Simulation summary

Crystal  Symmetry  System  Method  Remark  Result  measured
Ti₂ZrMg₃N₆  #12  -  optB88-vdW  -  average volume per atom 11 Å³/atom  -
AgNi₂Y₃  #123  -  hybrid DFT (HSE06)  -  average volume per atom 21 Å³/atom  -
AlNi₇  #139  biaxially strained by +1.5% in the (100) plane  BLYP  -  magnetic moment per atom 0.3 μ_B/atom  -
TaMo8  I4/mmm  +1.5% shear strain between [001] and [100]  MACE-MPA-0 (machine-learned potential)  without LO-TO splitting  highest-frequency Γ mode without LO–TO splitting 258 cm-1  -
ZnIn₂Zr₃  #123  -  DFT (PBEsol)  -  elastic stiffness coefficient c33 149.6 GPa; elastic stiffness coefficient c44 80.69 GPa; orientationally averaged unscreened plasma frequency 3.775 eV; intraband plasma energy for polarisation parallel to the basal plane 4.370 eV; unscreened plasma frequency along c 2.137 eV; orientationally averaged ρλ figure of merit 16.08 10⁻¹⁶ Ω m²  -
Ru₂SrO₆  #162  +0.75% [11̄00]/[0001] shear strain  vdW-DF3-opt2  without LO-TO splitting  highest-frequency Γ mode without LO–TO splitting 648 cm-1  unstrained Ru2SrO6 (layered hexagonal, Ru honeycomb, P-31m): highest zone-centre phonon 632.5 cm⁻¹ (powder, 300 K, polarized Raman)
Sc₂MgCSb  #123  -  BEEF-vdW  -  formation energy per atom -0.6 eV per atom  -
AlIrRuTa  #47  -  RPA@r2SCAN  doubtful: it includes the strain energy of another functional's geometry  formation energy per atom -0.6 eV per atom  -
2H-CuScO₂  #194  -  MS0  -  average volume per atom 13 Å³/atom  volume 12.74 Å³/atom (290 K, diffraction)
C2BiO3  C2/m  -1.6% biaxial strain in the (100) plane  r2SCAN+D3(BJ)  -  average volume per atom 14 Å³/atom  -
MoNb  #221  -  r2SCAN-L  -  formation energy per atom -0.1 eV per atom  -
Ta₂ZnS₆  #136  -  DFT (r2SCAN)  -  formation energy per atom -0.9 eV per atom  -
CuLaSi₂  #166  -  DFT (r2SCAN)  -  basal-plane ρe-ph at 300 K 28.57 μΩ cm; c-axis ρe-ph at 300 K 55.85 μΩ cm; λe-ph 0.474; electronic MFP λe (T = 300 K) 7.289 nm  -
Al3InSi2O10  Pnn2  -  hybrid DFT (HSE06)  -  calculated minimum vertical band gap 5.948 eV  -
Al₆AgCuTi₄  #12  -  hybrid DFT (HSE06)  -  N(E) within ~0.4 eV of EF 0.338 states/eV per atom  -
ordered Mg₀.₈Zn₀.₂Se  #160  -  DFT (PBEsol)  -  elastic stiffness coefficient c13 33.86 GPa; elastic stiffness coefficient c33 85.10 GPa; elastic stiffness coefficient c44 13.61 GPa; Voigt-Reuss-Hill Poisson ratio ν_VRH 0.351; longitudinal wave velocity of the polycrystalline aggregate 4.450 km/s; isotropic aggregate VS 2.131 km/s  -
2H-NiBaO₃  #194  -  DFT (r2SCAN)  -  average electronic part of the relative permittivity 5.557; long-wavelength refractive index n∞ averaged over polarisation directions 2.357  -
Co₂CaSi₂  #139  at the lattice parameters of CaAg₂Si₂  DFT-LDA  -  N(E) within ~0.2 eV of EF 0.760 states/eV per atom; degree of spin polarisation around EF 3.01 %; largest atomic spin magnetic moment 0.350 μB  -
ordered CGe₀.₅Si₄.₅  #156  -  DFT (PBEsol)  -  θD from the mean sound velocity 593.6 K  -
In₂CdCo₆Sc₃  #12  -  DFT (r2SCAN)  -  formation energy per atom 0.0 eV per atom  -
TaNa₂FrO₄  #121  -  PET-MAD-S 1.6 (machine-learned potential)  -  elastic stiffness coefficient c11 70.52 GPa; elastic stiffness coefficient c12 40.56 GPa; elastic stiffness coefficient c13 28.07 GPa; elastic stiffness coefficient c33 54.06 GPa; elastic stiffness coefficient c44 -10.26 GPa  -
Ga₂Ni₂La  #139  -  PET-OMat-S (machine-learned potential)  -  average volume per atom 18 Å³/atom  -
Mg₂Rb₂H₄ClF  #139  -  DFT (r2SCAN)  -  electron effective mass 0.40 m_0  -
ZnCaBaTe₃  #63  +2.25% [001]/[100] shear strain  hybrid DFT (HSE06)  -  calculated bandgap 2.1 eV  -
CaFeO2  C2/m  -  hybrid DFT (HSE06)  -  highest zone-center phonon frequency of the computed cell 664.1 cm-1; largest atomic spin magnetic moment 3.549 μB  -
ordered AlP₀.₅Sb₀.₅  #156  +3% strain along [112̄0], no Poisson relaxation  TM  -  strain energy 7.715 meV per atom; applied uniaxial stress (σ > 0 for tension) 3.318 GPa  -
PtTi₆Te₂  #189  -  DFT (PBEsol)  -  formation energy per atom -0.6 eV per atom  -
TiNbSb  #129  -  hybrid DFT (HSE06)  -  calculated bandgap 0.0 eV  -
Cu2MgSnS4  I-4  -  hybrid DFT (HSE06)  -  calculated bandgap 1.4 eV  Cu2MgSnS4 (I-4): band gap 1.55 eV (film, optical absorption)
Ga₂Mn₂YC  #123  -1% strain applied along the [100] axis  HISS  -  magnetic moment per atom 1.0 μ_B/atom  -
SiO₂  #5  -  Tersoff (force field)  without LO-TO splitting  highest-frequency Γ mode without LO–TO splitting 1238 cm-1  SiO2 (rutile (stishovite), P42/mnm): highest zone-centre phonon 967 cm⁻¹ (Raman scattering)
Ga₃In₃As₄P₂  #156  -  DFT (PBEsol)  -  elastic stiffness coefficient c44 29.91 GPa; Voigt-Reuss-Hill Poisson ratio ν_VRH 0.276; Vickers hardness (empirical model) 5.119 GPa; longitudinal wave velocity of the polycrystalline aggregate 4.601 km/s; isotropic aggregate VS 2.560 km/s; θD from the mean sound velocity 292.3 K  -